diiron arsenide in P4/nmm by r²SCAN -> B0 107 GPa [measured: bulk modulus 168.6 GPa (high-pressure synchrotron X-ray diffraction)]
CePtSi in I4₁md by r²SCAN -> D_calc 9.41 g/cc, signed distance to the hull of all other phases (positive above) -56 meV/atom, atomisation energy per atom 5.98 eV atom⁻¹, electronic DOS g(EF) 1.01 per eV per atom
TmMgGa in P-62m by r²SCAN -> formation energy per atom -0.55 eV atom⁻¹
In₃Se₂S₂ in R3̄m by r2SCAN+rVV10 -> weighted surface energy of the Wulff shape 0.26 J/m2, surface area fraction of the dominant form on the equilibrium crystal shape 56 %, equilibrium crystal shape (ECS) flatness 2.58, particle elongation (Gibbs–Wulff construction) 1, equilibrium morphology sphericity 0.76, formation energy of a 5 nm nanoparticle -0.612 eV atom⁻¹
Sc₄AlN₃ in P6₃/mmc, (101̄2) surface plane by r2SCAN+rVV10 -> γ_surf 1.96 J/m2
Fe₃Co₂ in R3̄m by r²SCAN -> D_calc 8.27 g/cc, signed distance to the hull of all other phases (positive above) 33 meV/atom, atomisation energy per atom 4.85 eV atom⁻¹, electronic DOS g(EF) 0.42 per eV per atom
alumotantite (aluminum tantalate) by r²SCAN -> particle elongation (Gibbs–Wulff construction) 1.07, equilibrium crystal shape (ECS) flatness 1.017, surface area fraction of the dominant form on the equilibrium crystal shape 28 %, weighted surface energy of the Wulff shape 1.43 J/m2, formation energy of a 5 nm nanoparticle -3.093 eV atom⁻¹, equilibrium morphology sphericity 0.93
Zn₂NBr in Pna2₁ by r2SCAN+rVV10 -> V/N 17.6 Å³ per atom
La₄YSi₂B₈ in P4/mbm by r²SCAN -> V/N 16.2 Å³ per atom
SnGeO₄ in Cmmm by HSE06 with spin-orbit coupling where it matters, at 300 K -> electron density-of-states effective mass (HSE06) 0.24 m₀
Ni₃In₆Pb in Pmmn, (001) surface plane, slab: large by RPBE -> hydrogen adsorption energy calculated with the RPBE functional 0.16 eV, sulfur adsorption energy calculated with the RPBE functional -0.78 eV, difference in energy of adsorption (H minus S) at the GGA-RPBE level 0.94 eV
K₂PdC₂ in P3̄m1 by HISS -> band gap calculated with HISS 2.56 eV, calculated excess of the smallest direct bandgap over the fundamental bandgap at the HISS level 0.02 eV [measured: optical gap 2.55 eV (at the absorption edge's inflection point, at an unstated temperature, by diffuse reflectance, on a powder)]